* BaPbHf2O6 (P4/mmm), biaxial ε_∥ = +0.75%, (110) plane: DFT-PBEsol strain normal to the (110) plane -0.545 %
* CdHgZnTe3 (P3m1): Stillinger-Weber (force field) (remark: without LO-TO splitting) highest zone-center phonon frequency 263 cm⁻¹
* Mg5In (P-62m), biaxial ε_∥ = +2.4%, (0001) plane: revPBE+D3(BJ)+SOC (remark: doubtful) density of states within about 0.2 eV of the Fermi level 0.424 states/eV per atom
* Mn3SeO6 (R3), lattice parameters set to Mn3TeO6 values: LAK net magnetic moment 0.70 μB per atom
* stishovite (silicon(IV) oxide) (P42/mnm): GW (G₀W₀@LDA) theoretical band gap 8.06 eV [experiment: optical gap 8.75 eV (single crystal, 290 K, optical absorption threshold)]
* HfSn3S8 (P-3m1): rev-vdW-DF2 volume 23.0 Å³ per atom
* In6AlSb5As2 (R3m): revPBE volume 34.8 Å³ per atom
* KTlO2 (Fd-3m): PET-OMat-S (machine-learned potential) bulk modulus 44 GPa
* IrPtSi2 (P21/m), biaxial ε_∥ = +0.75%, (100) plane: PET-MAD-S 1.6 (machine-learned potential) energy relative to the unstrained cell 1.730 meV/atom, mean in-plane stress, positive in tension 2.474 GPa
* Ti6InAlC2 (P4/mmm): MACE-MPA-0 (machine-learned potential) formation energy -0.59 eV per atom
* HfZrSnGeO8 (Pm), -0.5% uniaxial deformation along [001]: DFT-PBEsol hole mass (harmonic mean over directions) 1.727 m_e, energy relative to the unstrained cell 0.149 meV/atom, uniaxial stress, positive in tension -0.692 GPa
* ZnHgSSe (P3m1): MACE-MPA-0 (machine-learned potential) formation energy -0.45 eV per atom